First-principles data

PET-MAD-S 1.6 (machine-learned potential) run on Mg₅Li₃ [Im3̄m] finished: polycrystalline shear modulus in the Voigt-Reuss-Hill approximation = 16.45 GPa, aggregate Young's modulus Y (VRH) = 41.63 GPa, single-crystal elastic constant C11 = 36.28 GPa, single-crystal elastic constant C12 = 26.23 GPa, single-crystal elastic constant C44 = 34.33 GPa, maximum phonon frequency at Γ (simulation cell) = 323.8 cm-1
HSE06@PBE run on BiMgK [P4/nmm], (100) face, 9.7 Å film finished: calculated E_g (direct) = 0.990 eV [experiment: bulk BiMgK (P4/nmm): band gap 0.02 eV (single crystal, 5.2 K, scanning tunnelling spectroscopy)]
DFT-HSE06 run on KCsBrI [Pmm2], under +1% of biaxial strain in the (100) plane (on the ordered crystal's own axes) finished: calculated largest E_g near the Fermi energy = 5.111 eV, calculated HOMO-LUMO energy gap ΔE_HL = 5.111 eV
DFT-r2SCAN run on HfSSe [P-3m1], neutral Se vacancy, 24-atom cell (remark: doubtful: the moment doesn't fit the electron count, so bands are partly filled on this k-mesh) finished: net spin magnetic moment per cell = 1.55 μB, maximum local spin moment = 0.204 μB
DFT-r2SCAN run on hexagonal ReB2 [P63/mmc], P substituting for B, 25% P finished: length of lattice vector a = 3.023 Å, lattice parameter c = 7.762 Å, mean dopant-site bond length (CN = 3) = 2.003 Å, change in average atomic volume = 12.38 %
DFT-PBE run on SnGe [F4̄3m], (110) face, 4.4 Å film, hydrogen-capped finished: E_vac − E_CBM = 3.53 eV
MACE-MPA-0+D3(BJ) (machine-learned potential) run on InBi₂SbTe₆ [Pm], nanosheet, 1 layer finished: enthalpy of formation = -0.13 eV atom⁻¹
DFT (LDA) run on CdMg₃Li₄ [R3̄m], neutral Mg-site vacancy (V_Mg) (8-fold site), 32-atom cell finished: near-Fermi-level density of states (DOS, window half-width ≈ 0.4 eV) = 0.358 states/eV per atom
DFT-HSE06 run on Al₂B₂As₃Sb [Cm] (remark: doubtful: the step to a band edge, which was taken from another method's bands, may not hold here) finished: calculated energy gap = 0.00 eV
DFT-PBE run on YAl2Sc4N7 [C2/m] finished: calculated density = 4.438 g/cc, ⟨d_NN⟩ = 2.175 Å, length of lattice vector a = 10.47 Å, lattice parameter b = 3.151 Å, lattice parameter c = 9.608 Å, cell angle beta (conventional cell) = 96.44 deg
DFT (LDA) run on IrMn₃ [P6₃/mmc], (0001) face, 4.0 Å film (remark: doubtful) finished: ⟨d_NN⟩ = 2.302 Å, height difference between the highest and lowest nuclei in the film = 1.944 Å, shortest nearest-neighbor distance = 2.267 Å
DFT-PBEsol run on MnNi2Si [Fm-3m], neutral Si vacancy, 32-atom cell finished: near-Fermi-level density of states (DOS, window half-width ≈ 0.4 eV) = 0.689 states/eV per atom, degree of spin polarisation around E_F = -23.70 %, net spin magnetic moment per cell = 30.8 μB, maximum local spin moment = 3.278 μB
DFT-PBE run on GeSi₂N₄ [P2₁/m], (010) face, 7.4 Å film (remark: doubtful: it includes the strain energy of another functional's geometry) finished: specific surface energy = 2.40 J/m²
DFT-PBEsol run on BiSb₃Te₄Se₂, neutral Sb-site vacancy (V_Sb) (next to 3 Se and 3 Te) in a sheet, 20-atom cell, from the pure elements (remark: doubtful: it includes the strain energy of another functional's geometry) finished: E_f = 2.47 eV
PET-OMat-S (machine-learned potential) run on WGeSi [I4mm], (100) face, 4.9 Å film finished: specific surface energy = 2.00 J/m²
DFT-HSE06 run on ZnMgSiO₄ [Imma] finished: calculated energy gap = 5.12 eV